First-principles data

Compound & Space group & System & Method & Remark & Result & experimental value \\
\hline
scandium monogermanide (ScGe) & Cmcm & - & LDA & without LO-TO splitting & top optical phonon 273 cm⁻¹ & - \\
Zn2SnGeP4 & I-4 & - & r2SCAN & - & static permittivity 12.6 & - \\
AgZnVO$_4$ & I$\bar{4}$ & +1.6% biaxial strain in the (100) plane & r²SCAN+rVV10 & - & energy relative to the unstrained cell 1.456 meV/atom; mean in-plane stress, positive in tension 0.985 GPa & - \\
Mg$_2$TiGeO$_6$ & C2/m & - & SCAN+rVV10 & - & volume 9.3 Å³ per atom & - \\
C5N4 & R3c & at 2 GPa & HSE06+D3 & - & lattice constant a 8.489 Å; lattice constant c 11.14 Å; density 1.663 g/cm³; mean distance to the nearest neighbour 1.183 Å; shortest distance from C to its first shell of neighbours 1.145 Å; longest distance from C to its first shell of neighbours 1.475 Å & C5N4 (R3c) at ambient pressure: a = 9.062, c = 11.625 Å \\
Y2In2SeS5 & P1 & - & HSE06 & - & computed band gap 2.27 eV & - \\
MgNiCuZn & F$\bar{4}$3m & at 7.5 GPa & PBEsol & - & computed band gap 0.00 eV & - \\
ScTa3Zr2 & P-62m & - & SevenNet-l3i5 (machine-learned potential) & - & energy of formation 0.20 eV per atom & - \\
WCu$_4$Al$_3$ & P4/mmm & - & PET-OMat-S (machine-learned potential) & without LO-TO splitting & top optical phonon 282 cm⁻¹ & - \\
rock-salt PbTe & Fm-3m & - & LDA & doubtful & static permittivity 154.5 & static permittivity = 425 (rock-salt) \\
cadmium carbodiimide (CdCN$_2$) & I$\bar{4}$2d & +1.5% biaxial strain in the (100) plane & PBEsol & - & lowest optical phonon at the zone centre (negative if imaginary) 30.73 cm⁻¹ & - \\
Hf$_3$Ru$_2$Ir & P4/mmm & - & HSE06 & doubtful: it includes the strain energy of another functional's geometry & energy of formation -1.00 eV per atom & - \\
ZrNi2Si2 & I4/mmm & at 2.5 GPa & LDA (VWN) & - & density of states within about 0.2 eV of the Fermi level 0.584 states/eV per atom & - \\
Li$_2$ZnGeTe$_2$Se$_2$ & P1 & - & vdW-DF-C09 & - & energy of formation -0.59 eV per atom & - \\
AlPSiS & P3m1 & - & PBEsol0 & - & computed smallest direct gap 3.399 eV & - \\
Sc$_2$HfN$_2$ & Immm & - & PBEsol & - & longitudinal speed of sound in a polycrystal 6.617 km/s; transverse speed of sound in a polycrystal 3.920 km/s; elastic Debye temperature 541.0 K & - \\